First-principles data

chalcopyrite magnesium silicon arsenide, gold atom occupying a silicon lattice site (Au_Si), doped with 25% gold by WC => calculated maximum gap around the Fermi energy 0.267 eV, calculated energy of the lowest unoccupied state relative to the highest occupied state 0.000 eV; vs expt.: undoped MgSiAs2 (I-42d): band gap 1.83 eV
rhombohedral Sc2In2AlN5 (space group R-3m, No. 166), hafnium atom occupying a scandium lattice site (Hf_Sc), on 1 of 8 sublattice sites by HSE06 => calculated maximum gap around the Fermi energy 2.352 eV, calculated energy of the lowest unoccupied state relative to the highest occupied state 0.000 eV
triclinic Cu8GaAl2(100) surface (space group P-1, No. 2), film thickness 7.1 Å by r²SCAN => E_vac − E_F 4.3 eV
trigonal Zr10Ga6N (space group P-31m, No. 162), neutral nitrogen on the gallium site (N_Ga), 34-atom cell, μ_i = μ_i(pure element) by PET-OMAD-S (machine-learned potential) => defect formation energy -0.5 eV
tetragonal RbSn2Cl5 (space group I4/mcm, No. 140) by GGA-PBEsol => bulk modulus 16 GPa
Ti3Ni2Si4 (space group C2/m), Co substituting for Ni, 1 in 8 by GGA-PBEsol => substitution energy E_sub 0.1 eV
rhombohedral LaYSeS(11-20) surface (space group R3m, No. 160), film thickness 12.1 Å by r2SCAN+SOC => density of states N(E) averaged over approximately E_F ± 0.2 eV 0.476 states/eV per atom
monoclinic FePdNi4 (space group C2/m, No. 12) by HSEsol => magnetization M 1.2 Bohr magnetons per atom
trigonal Zr3AlCN (space group P-3m1, No. 164), hafnium atom occupying a zirconium lattice site (Hf_Zr) (next to 3 C), on 1 of 18 sublattice sites by PET-MAD-S 1.6 (machine-learned potential) => substitution energy E_sub -0.1 eV
tetragonal Pt5NiP (space group P4/mmm, No. 123) by PBEsol+DMFT (remark: not the ground state) => maximum long-time d-shell magnetic moment in the paramagnetic phase 0.567 μB, highest instantaneous on-site magnetic moment of the d electrons 1.069 μB
NdAl2Ge2 (space group P-3m1) by TM => calculated band gap 0.0 eV
tetragonal ordered Si0.5Ge0.5(001) surface (space group P4122, No. 91), 6.9-Å-thick slab passivated with hydrogen by HISS => calculated band gap 2.8 eV; vs expt.: Si0.5Ge0.5 (alloy, amorphous): optical gap 1.43 eV (film, hydrogenated a-Si,Ge:H, about 50 at.% Ge, magnetron sputtered, Tauc plot)
CdO (space group P63/mmc), (0001) surface, 7.1 Å film by HSE06 => VBM depth below vacuum 6.0 eV
monoclinic Pb4AsI5 (space group C2/m, No. 12) by GGA-PBEsol => volume per atom 38 Å^3/atom
tetragonal Mg2CdZnO4(100) surface (space group I-42m, No. 121), film thickness 7.1 Å by r²SCAN => surface energy γ 2.6 J m-2
monoclinic ordered Si0.5Ge1.5C3 (space group Cm, No. 8) by r²SCAN => mean bond length at the Si site for 3-fold coordination 1.882 Å, mean bond length at the Ge site for 3-fold coordination 1.974 Å
monoclinic Zn3CoF8 (space group C2/m, No. 12) by r²SCAN => mean bond length at the Zn site for 6-fold coordination 2.036 Å
monoclinic TlNbOF4 (space group C2, No. 5) by GGA-PBEsol => cell length a 12.07 Å, unit-cell edge length b 3.975 Å, c-axis lattice parameter 7.770 Å
rhombohedral Ti7Cr6(10-11) surface (space group R-3m, No. 166), film thickness 4.1 Å by PET-OMat-S (machine-learned potential) => surface energy γ 2.2 J m-2
tetragonal Cu2CdSnTe4 (space group I-42m, No. 121), mercury atom occupying a cadmium lattice site (Hg_Cd), on 1 of 4 sublattice sites by optB88-vdW => calculated energy of the lowest unoccupied state relative to the highest occupied state 0.000 eV
tetragonal MgY2Sc(110) surface (space group P4mm, No. 99), film thickness 12.4 Å by r²SCAN => density of states N(E) averaged over approximately E_F ± 0.2 eV 1.564 states/eV per atom
hexagonal Ba5As3 (space group P63/mcm, No. 193) by GGA-PBEsol => density of states N(E) averaged over approximately E_F ± 0.4 eV 0.436 states/eV per atom
trigonal Ga7AlSe5S3 (space group P3m1, No. 156), indium atom occupying a gallium lattice site (In_Ga) (site 4 of 7), on 1 of 21 sublattice sites by rVV10 => substitution energy E_sub 0.2 eV
tetragonal La2Pd2Bi (space group P4/mbm, No. 127), neutral vacancy on the palladium sublattice (V_Pd), supercell of 30 atoms by HSE06 => density of states N(E) averaged over approximately E_F ± 0.4 eV 0.512 states/eV per atom
IrPTe, (100) slab, slab thickness of about 10 Å, indexed in the ordered cell, Te atoms nearest the surface replaced with Se by LDA => E_vac − E_F 5.1 eV
orthorhombic sodium iodate (NaIO3) (space group Pnma, No. 62), neutral vacancy on the oxygen sublattice (V_O) (site 2 of 2), 40-atom cell, μ_i = μ_i(pure element) by MACE-MPA-0 (machine-learned potential) => defect formation energy 1.7 eV
trigonal RbK2I3 (space group P-3m1, No. 164) by GGA-PBEsol => hole effective mass (harmonic mean over directions) 1.009 mₑ, G_Hill 5.82 GPa, modulus of elasticity (Hill average) 14.98 GPa, C11 19.15 GPa, C12 6.46 GPa
BaAl2S2Se2 (space group Cccm) by r²SCAN => θ_D from elastic constants 256.9 K
monoclinic ordered GaP0.6As0.4(010) surface (space group Cm, No. 8), film thickness 7.8 Å by BEEF-vdW (remark: doubtful: it includes the strain energy of another functional's geometry) => surface energy γ 0.7 J m-2
tetragonal ordered Ba0.0625Sr0.9375 (space group P4/mmm, No. 123), neutral vacancy on the strontium sublattice (V_Sr) (site 1 of 7), supercell of 32 atoms by r2SCAN+SOC => density of states N(E) averaged over approximately E_F ± 0.4 eV 1.294 states/eV per atom
orthorhombic LaSO(110) surface (space group Cmce, No. 64), film thickness 8.0 Å by r²SCAN => VBM depth below vacuum 3.9 eV
triclinic Sn4Ge4SeTe7 (space group P1, No. 1), neutral tellurium on the germanium site (Te_Ge) (site 2 of 4), supercell of 32 atoms by B1WC (remark: doubtful) => calculated maximum gap around the Fermi energy 0.662 eV, calculated energy of the lowest unoccupied state relative to the highest occupied state 0.662 eV